DFT results

MgSiO₃ in R3c by PBEsol => lowest zone-centre optic mode frequency (negative when imaginary) 271.7 1/cm, one-third of the trace of the high-frequency dielectric tensor 3.352, polarization-averaged long-wavelength refractive index 1.831, signed birefringence (n_ε − n_ω) 0.008; vs measured: MgSiO3 (Pbca): electronic permittivity 2.69 (along b, 60 K, polarised infrared reflectance); MgSiO3 (enstatite): refractive index 1.65 (approximate average index); MgSiO3 (enstatite, Pbca): size of the birefringence 0.01 (at 589 nm)
InBP₂ in R3m, (112̄0)-oriented surface, 7.3 Å film by r2SCAN => ionization energy 5.16 eV
GaFe₂N₃ in Imm2, (010)-oriented surface, 14.2 Å film by PBE (remark: doubtful) => ⟨d_NN⟩ 1.821 Å, geometric slab thickness excluding atomic radii 13.09 Å, minimum atomic pair distance r_min 1.712 Å
Al₃P₂As in Imm2, (100)-oriented surface, 5.8 Å film by revPBE+D3(BJ) => calculated E_gap 0.32 eV
Zn₂MgO₃ in P3m1, neutral O vacancy (site 2 of 6), 36-atom cell, from the pure elements by revPBE (remark: doubtful: it includes the strain energy of another functional's geometry) => formation energy E_f 3.29 eV
ordered NbW₀.₅Mo₀.₅ in Cmmm, (010)-oriented surface, 6.8 Å film by PBEsol => workfunction 4.75 eV
HfIn in Pnma, (010) surface, 6.1 Å film by PBE => workfunction 4.31 eV
FeN, (110)-oriented film, about 9 Å thick, with Al for the outermost Fe by r2SCAN => workfunction 4.62 eV